Calculated properties

| Formula | Symmetry | Method | Remark | Result | experimental value |
|---|---|---|---|---|---|
| Mn2O3 | Fdd2, no. 43 | r²SCAN+rVV10 | - | formation energy per atom -2.07 eV/atom | Mn2O3 (cubic, Ia-3): formation enthalpy -959 kJ/mol |
| gamma-LiBO2 | - | PBE0 | - | net magnetization 0.00 μ_B/atom | - |
| Ba3ZnMn2O6 | C2 | r2SCAN | - | maximum local moment m_max 3.62 Bohr magnetons; saturation magnetic polarisation J_s 0.00 T; energy gain of the FM state over the most stable alternative spin configuration -85 meV per magnetic atom | - |
| BaV2O6 | C222, no. 21 | r2SCAN | - | volume 15.8 Å³ per atom | - |
| GdMgPd2 | Fm-3m, no. 225 | r2SCAN | - | maximum local moment m_max 7.06 Bohr magnetons; saturation magnetic polarisation J_s 0.00 T; absolute value of the spin polarization at E_F 0.0 %; energy gain of the FM state over the most stable alternative spin configuration -6 meV per magnetic atom | - |
| GdNiBC | P4/nmm, no. 129 | r²SCAN, under hydrostatic pressure | - | bulk modulus K under hydrostatic loading 162 GPa | - |
| MoO(OH)3 | P1 | r²SCAN+U+rVV10 | - | crystal density 3.57 g/cm^3; energy relative to competing phases 110 meV/atom | - |
| Zn2Ga | P-3m1 | r2SCAN | - | net magnetization 0.00 μ_B/atom | - |
| BiCd3I3 | R3m, no. 160 | HSE06 | - | calculated band gap E_g 1.91 eV | - |
| Ca2OsVO6 | P21/c | r²SCAN+U | - | maximum local moment m_max 1.28 Bohr magnetons; saturation magnetic polarisation J_s 0.10 T; energy gain of the FM state over the most stable alternative spin configuration -185 meV per magnetic atom | - |
| LiThMnGe2 | P42/mmc, no. 131 | r2SCAN | - | maximum local moment m_max 3.63 Bohr magnetons; saturation magnetic polarisation J_s 0.43 T; absolute value of the spin polarization at E_F 17 %; energy gain of the FM state over the most stable alternative spin configuration 52.8 meV per magnetic atom | - |
| Na2Ge3As2O12 | R-3, no. 148 | a learned potential, on a structure that the potential relaxed and DFT didn't | - | V_MLIP (MLIP-relaxed geometry, not DFT-relaxed) 9.97 Å³ per atom; formation energy from a machine-learning potential on its own relaxed structure without DFT relaxation -1.801 eV/atom; ΔE_MLIP vs. competing phases (MLIP-relaxed, not DFT-relaxed) 77 meV/atom | - |
| LaNi3In6 | Pmmn, no. 59 | r2SCAN | - | calculated band gap E_g 0.00 eV | - |
| WBeB | P63/mmc, no. 194 | PBE | - | crystal density 12.06 g/cm^3; energy relative to competing phases 34 meV/atom; cohesive energy 6.41 eV/atom; total DOS at the Fermi energy 0.27 per eV per atom | - |
| DyNiGe | Pnma, no. 62 | PBE | - | formation energy per atom -0.80 eV/atom | - |
| tetragonal Mn2B | I4/mcm, no. 140 | r2SCAN | - | volume 9.2 Å³ per atom | volume 9.29 Å³/atom (diffraction) |
| Li3Ni2SbO6 | C2/m, no. 12 | r2SCAN | - | crystal density 5.29 g/cm^3; cohesive energy 4.56 eV/atom | - |
| Bi2WO6 | P2/c, no. 13 | HSE06 | - | calculated direct gap E_g^dir 3.34 eV; crystal density 9.20 g/cm^3 | Bi2WO6 (Pca21): density 9.5 g/cm³ |
| ScPd2Tl | Fm-3m, no. 225 | r2SCAN | - | incompressibility 127 GPa | - |
| Ca2W2Si2C | I4/mmm, no. 139 | r2SCAN | - | volume 18.6 Å³ per atom | - |
| EuB2O3F2 | P31m, no. 157 | r2SCAN | the magnetic order is undecided | maximum local moment m_max 6.80 Bohr magnetons; saturation magnetic polarisation J_s 1.03 T; energy gain of the FM state over the most stable alternative spin configuration 0.0 meV per magnetic atom | - |
| CaThF6 | P-6, no. 174 | r2SCAN | - | crystal density 5.41 g/cm^3; cohesive energy 6.02 eV/atom | - |
| Fe2InCrSe6 | P21/m, no. 11 | r2SCAN | the magnetic order is undecided | net magnetization 0.30 μ_B/atom | - |
| CoPO4 | C2221, no. 20 | r²SCAN+U | - | volume 14.4 Å³ per atom | - |
| Rb8Mn4F19 | Pm-3m | r²SCAN+U | - | volume 18.6 Å³ per atom | - |
| FeNiB | Fmmm, no. 69 | r2SCAN | - | incompressibility 246 GPa | - |
| CrO(OH) | P213, no. 198 | r²SCAN+rVV10 | - | maximum local moment m_max 2.49 Bohr magnetons; saturation magnetic polarisation J_s 1.18 T; energy gain of the FM state over the most stable alternative spin configuration 4 meV per magnetic atom | - |
| Cs3Fe2W9O30 | P1 | r²SCAN+U | - | volume 15.4 Å³ per atom | - |
| Cs6HgBiF2 | Fm-3m | PBEsol, quasi-harmonic to first order | - | orientationally averaged linear TEC α at T = 300 K (GGA-PBEsol) 44.0 ppm/K; PBEsol Grüneisen parameter γ at 300 K 1.66 | - |
| YFe4Pd2 | P42/mnm | r2SCAN | - | formation energy per atom -0.17 eV/atom | - |
| Gd8O8Br3 | C2/m, no. 12 | r²SCAN+rVV10 | - | net magnetization 0.00 μ_B/atom | - |
| NiIr5Si2 | I422 | r2SCAN | - | crystal density 16.69 g/cm^3; energy relative to competing phases 9 meV/atom; cohesive energy 6.62 eV/atom; total DOS at the Fermi energy 0.39 per eV per atom | - |